Simulation summary

HfTiSn₂O₈ in No. 44 was studied in DFT-r2SCAN, where its volume equals 12 Å³/atom.

Within DFT-PBEsol, TaNbAsP in No. 8 is found to have a volume of 16 Å³/atom.

Within DFT-PBE, Hf₂ZrTiO₈ in No. 3 is found to have a volume of 14 Å³/atom.

In the lab, SrZrO3 (Pnma) shows a volume of 13.79 Å³/atom (diffraction). Within PET-OMAD-S (machine-learned potential), cubic SrZrO₃ is found to have a volume of 14 Å³/atom.